DFT results

BiO6SbSr (space group P312, no. 149)
functional: SevenNet-l3i5 (machine-learned potential)
volume: 16.0 Å³ per atom

ordered Li0.5K0.5F (space group I-42d, no. 122)
functional: PET-MAD-S 1.6 (machine-learned potential)
volume: 13.8 Å³ per atom

Te (space group C2)
functional: PBE+D3(BJ)
volume: 32.0 Å³ per atom
expt.: Te (P3121): volume 33.94 Å³/atom (diffraction)

Cl6PbSn (space group C2, no. 5)
functional: PBE+D3(BJ)
volume: 31.2 Å³ per atom

ordered Ba0.5Ca0.5Si2 (space group C222_1, no. 20)
functional: PBEsol
volume: 23.0 Å³ per atom

β-strontium disilicide
functional: r2SCAN
volume: 22.8 Å³ per atom
expt.: volume 22.63 Å³/atom (diffraction)

alpha-quartz silica
functional: PBEsol
volume: 12.9 Å³ per atom
expt.: volume 12.58 Å³/atom (298 K, diffraction)

Ni2Pd4Si3 (space group Amm2, no. 38)
functional: MACE-MPA-0 (machine-learned potential)
volume: 13.3 Å³ per atom

Sn3ZnO4 (space group Amm2)
functional: PBE+D3(BJ)
volume: 17.4 Å³ per atom

zincblende magnesium selenide
functional: PBEsol
volume: 26.1 Å³ per atom

Zn4SeSTe2 (space group P-42m)
functional: Stillinger-Weber (force field)
volume: 24.9 Å³ per atom

Al4LaO12Y3 (space group Im-3m, no. 229)
functional: PBE
volume: 10.5 Å³ per atom

As2BiCu4PS4 (space group Pm, no. 6)
functional: PBEsol
volume: 19.5 Å³ per atom

AuNi2 (space group C2/m, no. 12)
functional: EAM (force field)
volume: 13.1 Å³ per atom

AlB2-type ScB2 (space group P6/mmm)
functional: r2SCAN
volume: 10.1 Å³ per atom
expt.: volume 10.08 Å³/atom (diffraction)

Cd3AgZn4 (space group Im-3m)
functional: PET-OMat-S (machine-learned potential)
volume: 18.2 Å³ per atom

Au2CuPt3 (space group C2/m, no. 12)
functional: EAM (force field)
volume: 14.9 Å³ per atom

cubic CaTiO3 (space group Pm-3m)
functional: LDA
volume: 11.1 Å³ per atom
expt.: CaTiO3 (Pnma): volume 11.17 Å³/atom (diffraction)

Lu3Pt2NiBi3 (space group Imm2)
functional: PBEsol
volume: 22.8 Å³ per atom

ordered YAlGe0.5Si0.5 (space group Amm2, no. 38)
functional: SevenNet-0 (machine-learned potential)
volume: 20.2 Å³ per atom

PbSe4Sn3 (space group Pm-3m, no. 221)
functional: AM05
volume: 27.0 Å³ per atom

BaO4RuSr (space group I4mm, no. 107)
functional: MACE-MPA-0 (machine-learned potential)
volume: 15.0 Å³ per atom

Ag3AsCa3P2 (space group P-62m, no. 189)
functional: PET-MAD-S 1.6 (machine-learned potential)
volume: 20.4 Å³ per atom

CoCu (space group P-6m2, no. 187)
functional: LDA
volume: 10.5 Å³ per atom

lanthanum hafnate pyrochlore
functional: PW91
volume: 14.5 Å³ per atom

PbSiCTe (space group R3m)
functional: rVV10
volume: 27.3 Å³ per atom

scheelite-type lead tungstate
functional: PBE
volume: 15.8 Å³ per atom
expt.: volume 14.89 Å³/atom (diffraction)

ordered W0.5Mo0.5Si2 (space group Cmmm, no. 65)
functional: PET-OMat-S (machine-learned potential)
volume: 13.6 Å³ per atom

ordered Sb2Se0.5Te2.5 (space group C2/m, no. 12)
functional: LDA
volume: 30.0 Å³ per atom

zincblende aluminum phosphide
functional: PBEsol
volume: 20.4 Å³ per atom

ordered Zr0.5Ti0.5GeSi (space group C2, no. 5)
functional: PET-MAD-S 1.6 (machine-learned potential)
volume: 16.3 Å³ per atom

Hf2O8SnZr (space group I-42m, no. 121)
functional: r2SCAN
volume: 11.2 Å³ per atom